First-principles data

Calculations on CsPtGe2Sb (I4mm) with r2SCAN+rVV10 yield an average volume per atom of 24.5 Å³/atom.
Calculations on intermetallic Ba2Rh3Ir (R-3m) with PBEsol yield an average volume per atom of 19.5 Å³/atom.
When PbIF (P4/nmm) is measured, the volume is 26.33 Å³/atom (293 K, diffraction). Calculations on matlockite-type PbIF with HSE06+D3 yield an average volume per atom of 25.3 Å³/atom.
As measured, PbGeO3 (R-3) has a volume of 17.08 Å³/atom (293 K, diffraction). Calculations on PbGeO3 (P21/c) with r2SCAN+rVV10 yield an average volume per atom of 15.9 Å³/atom.
In experiments on SnO (P4/nmm), the volume is 17.46 Å³/atom (diffraction). With r2SCAN+rVV10, we obtain for α-SnO an average volume per atom of 17.2 Å³/atom.
Calculations on the zinc nickel oxide ZnNiO3 (R-3) with r2SCAN yield an average volume per atom of 9.4 Å³/atom.
Calculations on HfNb7B8S8 (P3m1) with r2SCAN yield an average volume per atom of 14.8 Å³/atom.
With r2SCAN+rVV10, we obtain for the lead bismuth oxide PbBi2O6 (P312) an average volume per atom of 14.8 Å³/atom.